DFT results

cubic RuAl2 [Fm-3m, #225], on the lattice of Al2Cu by PET-OMAD-S (machine-learned potential) (remark: without LO-TO splitting) => highest Γ-point phonon frequency 339 cm⁻¹
cubic WNb [Pm-3m, #221] by RPBE (remark: doubtful: it includes the strain energy of another functional's geometry) => energy relative to the P21/m phase 22.65 meV/atom
anatase TiO2 by DFT (LDA) => formation energy -3.40 eV atom⁻¹; vs experimental value: formation enthalpy -3.243 eV/atom (298 K, NIST-JANAF thermochemical tables)
tetragonal Al3Co [P4/mmm, #123], +2.4% biaxial strain in the (001) plane, other dimensions held by DFT (r2SCAN) (remark: without LO-TO splitting) => highest Γ-point phonon frequency 307 cm⁻¹
hexagonal PbPt [P6_3/mmc, #194], +1% biaxial strain in the (10-10) plane, other dimensions held by DFT (PBEsol) => mean nearest-neighbour distance 2.803 Å, shortest bond length from Pt to its first coordination sphere 2.760 Å, longest center-to-vertex distance in the Pt coordination polyhedron 2.849 Å
tetragonal SnPbSe2 [P4mm, #99] by DFT (LDA) (remark: doubtful: the gap is so narrow that the bands may be crossed or inverted) => calculated Eg (direct) 0.463 eV
hexagonal CrZrO2 [P-6, #174] by DFT (PBE) => DOS within ~0.4 eV of EF 0.645 states/eV per atom, spin polarisation of the electronic states near the Fermi level 53.27 %, largest local spin magnetic moment μ_spin 2.901 μ_B
orthorhombic Sn2GeSiO8 [Cmm2, #35], +3% biaxial strain in the (010) plane by DFT (PBEsol) => E(ε) − E(0) 30.87 meV/atom, mean in-plane stress σ∥ (positive = tensile) 15.27 GPa
rhombohedral KO3Cl [R3m, #160], on the lattice of KO3Br by DFT (PBE) (remark: doubtful) => harmonic average of the effective mass of holes over crystal directions 5.208 m0
tetragonal InNaTe2 [I4/mcm, #140] by DFT (PBEsol) => mean atomic volume 30.1 A^3/atom; vs experimental value: volume 31.53 Å³/atom (diffraction)
orthorhombic SiCO4 [Cmmm, #65], at 4 GPa by GW (G0W0@PBE) => calculated Eg (direct) 3.883 eV
γ′-AlNi3 [Pm-3m, #221] by DFT (PBE) => DOS within ~0.2 eV of EF 0.881 states/eV per atom, mean Fermi speed 2.421 10⁵ m/s, spin polarisation of the electronic states near the Fermi level -42.74 %, largest local spin magnetic moment μ_spin 0.264 μ_B; vs experimental value: ordered moment 0.075 μB (cubic Cu3Au type (L1_2), for Ni, magnetisation)